{"compound": "rock-salt TiN", "space_group": "Fm-3m", "system": "(001) surface, 8.4 Å film", "method": "DFT (PBEsol)", "density of states within about 0.2 eV of the Fermi level [states/eV per atom]": 0.513}
{"compound": "HfTiO4", "space_group": "P21", "system": "neutral missing O atom (site 4 of 4), supercell of 24 atoms", "method": "DFT (PBE)", "mean outward shift of the defect site's first shell of neighbours [Å]": 0.097, "largest shift of a host atom [Å]": 0.208}
{"compound": "HfTaC2", "space_group": "P4/mmm", "system": "(110) surface, 9.0 Å film", "method": "DFT (PBEsol)", "mean distance to the nearest neighbour [Å]": 2.184, "distance between the film's outermost nuclei [Å]": 6.844, "shortest distance between two atoms [Å]": 2.061}
{"compound": "GeSi3O8", "space_group": "Immm", "system": "substitutional Fe impurity at the Si site (site 1 of 2), substituted fraction x = 1/9", "method": "r2SCAN meta-GGA", "remark": "doubtful", "net spin moment of the cell [μB]": 2, "largest spin moment on one atom [μB]": 1.703}
{"compound": "CuPt-ordered InAlP2", "method": "HSE03", "calculated widest gap near the Fermi level [eV]": 1.872, "calculated gap between filled and empty levels [eV]": 1.872, "lab value": "Al0.5In0.5P (alloy, F-43m): smallest direct gap 2.61 eV (film, 6e+17 carriers per cm³, p-type cladding layer in laser structure, photoreflectance)"}
{"compound": "PtNiGe", "space_group": "Pmmn", "method": "DFT (PBEsol)", "density of states within about 0.4 eV of the Fermi level [states/eV per atom]": 0.482}
{"compound": "HfCuGe(001) slab", "space_group": "I4/mmm", "system": "thickness t = 20.0 Å", "method": "PET-OMat-S (machine-learned potential)", "surface energy [J/m2]": 1.57}
{"compound": "w-AlN", "system": "substitutional C impurity at the N site, 1-in-18 doping, with +0.75% equibiaxial strain parallel to (0001)", "method": "DFT (PBEsol)", "lattice constant a [Å]": 3.138, "lattice constant c [Å]": 4.962, "mean distance from the doped site to its 4 nearest neighbours [Å]": 1.957, "change in volume per atom [%]": 0.056}
{"compound": "Ti2AlSi3", "space_group": "Amm2", "method": "DFT (PBE)", "remark": "doubtful: it includes the strain energy of another functional's geometry", "energy of formation [eV/atom]": -0.54}
{"compound": "In4P3N", "space_group": "P-43m", "method": "PET-OMAD-S (machine-learned potential)", "highest zone-centre vibration of the computed cell [cm⁻¹]": 437.0, "energy of mixing from InP and InN in the F-43m structure [meV/atom]": 83.66}
{"compound": "BiSb3Te6", "system": "two-dimensional (2D) nanosheet", "method": "PW91", "ionization energy [eV]": 5.16}
{"compound": "Li2Ga", "space_group": "Cmcm", "system": "(010) surface, 14.0 Å film", "method": "PBEsol+D3(BJ)", "density of states within about 0.2 eV of the Fermi level [states/eV per atom]": 0.377}
{"compound": "WTiSi2(010) slab", "space_group": "P-6m2", "system": "thickness t = 8.9 Å", "method": "BLYP", "remark": "doubtful: it includes the strain energy of another functional's geometry", "surface energy [J/m2]": 1.39}
{"compound": "Bi2O2S", "space_group": "I4/mmm", "system": "(100) surface, 7.6 Å film", "method": "DFT-LDA", "electron affinity [eV]": 3.81}
{"compound": "SrAlGeH", "space_group": "P3m1", "method": "DFT (PBEsol)", "volume [Å³/atom]": 18.7}
{"compound": "Li2MgPb(0001) slab", "space_group": "P63/mmc", "system": "thickness t = 13.0 Å", "method": "DFT (PBEsol)", "remark": "doubtful: the k-mesh, or the interpolation on it, may be too coarse", "work function [eV]": 2.86}
{"compound": "alpha-cristobalite SiO2(001) slab", "space_group": "P43212", "system": "thickness t = 15.5 Å", "method": "MACE-MPA-0+D3(BJ) (machine-learned potential)", "surface energy [J/m2]": 2.08, "lab value": "SiO2 (amorphous): mean surface energy 0.27 J/m² (surface enthalpy)"}
{"compound": "GeSi2C3", "space_group": "P3m1", "system": "substitutional P impurity at the Si site (3-fold site), substituted fraction x = 1/8", "method": "DFT (PBE)", "lattice constant a [Å]": 3.137, "lattice constant c [Å]": 7.981, "mean distance from the doped site to its 3 nearest neighbours [Å]": 1.913, "change in volume per atom [%]": -0.636}
{"compound": "RhPb2(101) slab", "space_group": "I4/mcm", "system": "thickness t = 8.8 Å", "method": "DFT (PBEsol)", "work function [eV]": 4.09}
{"compound": "Cs2PtCl3F3", "space_group": "Fmm2", "method": "r2SCAN meta-GGA", "remark": "doubtful", "hole mass (harmonic mean over directions) [m_e]": 2.917}
{"compound": "CuPt-ordered InGaSb2(11-20) slab", "system": "thickness t = 9.1 Å", "method": "DFT (PBE)", "mean distance to the nearest neighbour [Å]": 2.730, "distance between the film's outermost nuclei [Å]": 7.737, "shortest distance between two atoms [Å]": 2.675}
{"compound": "beta-Cr2N", "space_group": "P-31m", "system": "substitutional O impurity at the N site (site 1 of 2), substituted fraction x = 1/9", "method": "r2SCAN meta-GGA", "density of states within about 0.4 eV of the Fermi level [states/eV per atom]": 1.045}
{"compound": "SnSb(100) slab", "space_group": "Pmna", "system": "thickness t = 6.0 Å", "method": "DFT (PBEsol)", "remark": "doubtful", "density of states within about 0.2 eV of the Fermi level [states/eV per atom]": 0.299}
{"compound": "AgInSn(11-20) slab", "space_group": "P3m1", "system": "thickness t = 6.9 Å", "method": "DFT (PBEsol)", "surface energy [J/m2]": 0.50}
{"compound": "Ga2AlN3", "space_group": "R3", "system": "Ge substituting for Ga (site 2 of 2), 1 in 16", "method": "DFT (PBE)", "substitution energy [eV]": 2.46}
{"compound": "Pb3STe2(100) slab", "space_group": "I4/mmm", "system": "thickness t = 8.9 Å", "method": "DFT-LDA", "electron affinity [eV]": 4.09}
{"compound": "CdIn", "space_group": "P4/nmm", "method": "DFT (PBEsol)", "lattice constant a [Å]": 3.154, "lattice constant c [Å]": 9.286, "density [g/cm³]": 8.168, "mean distance to the nearest neighbour [Å]": 3.096, "shortest distance between two atoms [Å]": 3.037}
{"compound": "TiPdSi2", "space_group": "Pmc21", "method": "MACE-MPA-0 (machine-learned potential)", "shear modulus (Hill average) [GPa]": 25.52, "Young's modulus (Hill average) [GPa]": 68.65}
{"compound": "Pb3SnSe4", "space_group": "R-3m", "system": "substitutional In impurity at the Pb site (site 2 of 2), substituted fraction x = 1/12", "method": "DFT (PBE)", "lattice constant a [Å]": 4.353, "lattice constant c [Å]": 42.78, "mean distance from the doped site to its 6 nearest neighbours [Å]": 3.058, "change in volume per atom [%]": -0.829}
{"compound": "CaPbTe2", "space_group": "P4/mmm", "system": "neutral Te vacancy (next to 4 Ca and 2 Pb), 32-atom cell, from the pure elements", "method": "DFT (PBE)", "remark": "doubtful", "defect formation energy [eV]": 3.17}
{"compound": "Co", "space_group": "Fm-3m", "method": "DFT (PBE)", "remark": "doubtful", "volume [Å³/atom]": 10.3, "lab value": "volume 11.17 Å³/atom (diffraction)"}
{"compound": "Co2Pd(001) slab", "space_group": "Immm", "system": "thickness t = 11.9 Å", "method": "DFT (PBEsol)", "surface energy [J/m2]": 2.78}